{"compound": "C54 TiSi₂", "measured": "volume 14.14 Å³/atom (diffraction)", "method": "DFT (PBE)", "average volume per atom [A^3/atom]": 14.2}
{"compound": "Ti₂CS MAX phase", "method": "HSE06+D3", "second-order elastic constant C33 [GPa]": 436, "second-order elastic constant C44 [GPa]": 208, "second-order elastic constant C66 [GPa]": 139}
{"compound": "Sc₃CrO₆", "space_group": "No. 148", "measured": "a = 8.82, c = 10.22 Å", "method": "revPBE+D3", "length of lattice vector a [Å]": 8.775, "c-axis lattice parameter [Å]": 10.192}
{"compound": "Ba2B10O17", "space_group": "P-1", "method": "BLYP", "remark": "it relaxed far from the starting structure", "calculated band gap [eV]": 5.57}
{"compound": "NaCl-type CaSe", "measured": "a = 5.91 Å (host lattice for dilute Eu2+ doping)", "method": "B3LYP", "length of lattice vector a [Å]": 6.008}
{"compound": "D022 TaAl₃", "measured": "formation enthalpy -26.1 kcal/mol, or -0.283 eV/atom (298 K)", "method": "DFT (PBEsol)", "formation energy from the elements [eV per atom]": -0.32}
{"compound": "Ba2NiWO6", "space_group": "Fm-3m", "measured": "a = 8.06 Å (powder, diffraction)", "method": "rev-vdW-DF2", "length of lattice vector a [Å]": 8.067}
{"compound": "C15 LuFe2", "space_group": "Fd-3m", "method": "r2SCAN meta-GGA", "formation energy from the elements [eV per atom]": -0.06}